Calculated properties

DFT-PBEsol gives ZrTaSi<sub>2</sub> (space group R-3m) a unit cell dimension a of 3.686 angstrom, a cell parameter along the c axis of 18.10 angstrom, a density of 7.683 g/cm³ and an avg. NN distance r<sub>NN</sub> of 2.586 angstrom. DFT-PBEsol gives nickeline (NiAs) (space group P63/mmc) (-1.5% uniaxial strain along [0001]) a unit cell dimension a of 3.617 angstrom, a cell parameter along the c axis of 4.867 angstrom, a density of 8.045 g/cm³, an avg. NN distance r<sub>NN</sub> of 2.417 angstrom, a distance from nickel to the closest atom in its first coordination shell of 2.417 angstrom and a d<sub>max</sub> from Ni to its first coordination shell of 2.434 angstrom. Measurements on unstrained NiAs (hexagonal, P63/mmc) find a density of 7.77 g/cm³ (298 K). Measurements on unstrained NiAs (nickeline, P63/mmc) find a = 3.602, c = 5.009 Å. DFT-r2SCAN gives cadmium oxide (space group Fm-3m) (pressure: 8 GPa) a unit cell dimension a of 4.631 angstrom, a density of 8.587 g/cm³, an avg. NN distance r<sub>NN</sub> of 2.316 angstrom, a distance from cadmium to the closest atom in its first coordination shell of 2.316 angstrom, a d<sub>max</sub> from Cd to its first coordination shell of 2.316 angstrom and a volumetric strain of -4.694 %. In the lab, CdO (Fm-3m) at ambient pressure shows a = 4.7 Å. In the lab, CdO (rock-salt, Fm-3m) at ambient pressure shows a density of 8.15 g/cm³. DFT-PBEsol predicts that NaInS<sub>2</sub> (space group R-3m) has a unit cell dimension a of 3.800 angstrom, a cell parameter along the c axis of 19.90 angstrom, a density of 4.042 g/cm³ and an avg. NN distance r<sub>NN</sub> of 2.694 angstrom. When it is measured, a = 3.803, c = 19.89 Å (α-NaFeO2 type, X-ray diffraction). DFT-PBEsol predicts that inverse perovskite Sc<sub>3</sub>InC has a unit cell dimension a of 4.506 angstrom, a density of 4.751 g/cm³, an avg. NN distance r<sub>NN</sub> of 2.439 angstrom and an In–neighbour distance averaged over the 12 closest atoms of 3.186 angstrom. Experimentally, Sc3InC (Pm-3m) has a = 4.54 Å (powder). DFT-PBEsol predicts that ordered In<sub>0.5</sub>Al<sub>0.5</sub>P (space group P3m1) ((0001)-plane biaxial strain: -4.5%) has a unit cell dimension a of 3.817 angstrom, a cell parameter along the c axis of 6.751 angstrom, a density of 3.973 g/cm³, an avg. NN distance r<sub>NN</sub> of 2.373 angstrom, a distance from aluminum to the closest atom in its first coordination shell of 2.346 angstrom and a d<sub>max</sub> from Al to its first coordination shell of 2.347 angstrom. DFT-PBEsol gives GeC (space group R-3m) (+2.4% uniaxial strain along [0001]) a unit cell dimension a of 3.214 angstrom, a cell parameter along the c axis of 16.76 angstrom, a density of 5.624 g/cm³, an avg. NN distance r<sub>NN</sub> of 1.786 angstrom, a distance from germanium to the closest atom in its first coordination shell of 2.000 angstrom and a d<sub>max</sub> from Ge to its first coordination shell of 2.000 angstrom. DFT-PBEsol predicts that rutile tin dioxide ((001)-plane biaxial strain: -1.5%) has a unit cell dimension a of 4.699 angstrom, a cell parameter along the c axis of 3.250 angstrom, a density of 6.975 g/cm³, an avg. NN distance r<sub>NN</sub> of 2.037 angstrom, a distance from tin to the closest atom in its first coordination shell of 2.037 angstrom and a d<sub>max</sub> from Sn to its first coordination shell of 2.072 angstrom. In the lab, unstrained SnO2 (cassiterite, P42/mnm) shows a density of 6.99 g/cm³ (pure material). In the lab, unstrained SnO2 (tetragonal, P42/mnm) shows a = 4.737, c = 3.186 Å. DFT-r2SCAN gives cristobalite-type boron arsenate ((001)-plane biaxial strain: +1%) a unit cell dimension a of 4.540 angstrom, a cell parameter along the c axis of 6.768 angstrom, a density of 3.564 g/cm³, an avg. NN distance r<sub>NN</sub> of 1.509 angstrom, a distance from boron to the closest atom in its first coordination shell of 1.471 angstrom and a d<sub>max</sub> from B to its first coordination shell of 1.471 angstrom. Experimentally, unstrained BAsO4 (I-4) has a = 4.466, c = 6.814 Å (diffraction). Experimentally, unstrained BAsO4 (tetragonal, I-4) has a density of 3.64 g/cm³ (298 K). DFT-r2SCAN gives Zr<sub>2</sub>VCN<sub>2</sub> (space group P-3m1) (remark: doubtful) a unit cell dimension a of 3.192 angstrom, a cell parameter along the c axis of 7.631 angstrom, a density of 6.745 g/cm³ and an avg. NN distance r<sub>NN</sub> of 2.217 angstrom. DFT-r2SCAN predicts that rock-salt barium sulfide (space group Fm-3m) ((111)-plane biaxial strain: -0.75%) has a unit cell dimension a of 6.405 angstrom, a density of 4.283 g/cm³, an avg. NN distance r<sub>NN</sub> of 3.202 angstrom, a distance from sulfur to the closest atom in its first coordination shell of 3.202 angstrom, a d<sub>max</sub> from S to its first coordination shell of 3.202 angstrom and a strain component in the direction normal to (111) of 0.672 %. When unstrained BaS (Fm-3m) is measured, the density is 4.25 g/cm³ (given as specific gravity). When unstrained BaS (cubic, Fm-3m) is measured, a = 6.388 Å (298 K). DFT-PBEsol gives rock-salt scandium monosulfide (space group Fm-3m) ((111)-plane biaxial strain: +1%) a unit cell dimension a of 5.163 angstrom, a density of 3.717 g/cm³, an avg. NN distance r<sub>NN</sub> of 2.582 angstrom, a distance from sulfur to the closest atom in its first coordination shell of 2.582 angstrom, a d<sub>max</sub> from S to its first coordination shell of 2.582 angstrom and a strain component in the direction normal to (111) of -1.025 %. In experiments on unstrained ScS (Fm-3m), the density is 3.66 g/cm³ (x-ray). In experiments on unstrained ScS (NaCl type, Fm-3m), a = 5.199 Å (298 K). DFT-PBEsol gives TaRuCo<sub>2</sub> (space group P4/mmm) a unit cell dimension a of 3.696 angstrom, a cell parameter along the c axis of 3.668 angstrom, a density of 13.25 g/cm³ and an avg. NN distance r<sub>NN</sub> of 2.604 angstrom. DFT-PBEsol predicts that rock-salt zirconium nitride has a unit cell dimension a of 4.552 angstrom, a density of 7.410 g/cm³, an avg. NN distance r<sub>NN</sub> of 2.276 angstrom and a Zr–neighbour distance averaged over the 6 closest atoms of 2.276 angstrom. In the lab, it shows a = 4.56 Å (cubic, 298 K) and a density of 7.09 g/cm³ (fcc). DFT-PBEsol gives magnesium germanium nitride (space group R3m) ((0001)-plane biaxial strain: +1.2%) a unit cell dimension a of 3.238 angstrom, a cell parameter along the c axis of 16.12 angstrom, a density of 4.252 g/cm³, an avg. NN distance r<sub>NN</sub> of 1.885 angstrom, a distance from germanium to the closest atom in its first coordination shell of 1.763 angstrom and a d<sub>max</sub> from Ge to its first coordination shell of 2.011 angstrom. As measured, unstrained MgGeN2 (Pna21) has a density of 4.41 g/cm³ (X-ray density, X-ray powder diffraction). DFT-PBEsol predicts that gallium phosphide has a unit cell dimension a of 5.437 angstrom, a density of 4.161 g/cm³, an avg. NN distance r<sub>NN</sub> of 2.354 angstrom and a Ga–neighbour distance averaged over the 4 closest atoms of 2.354 angstrom. Experimentally, GaP (F-43m) has a = 5.451 Å (powder X-ray diffraction) and a density of 4130 kg/m³ (cubic -43m).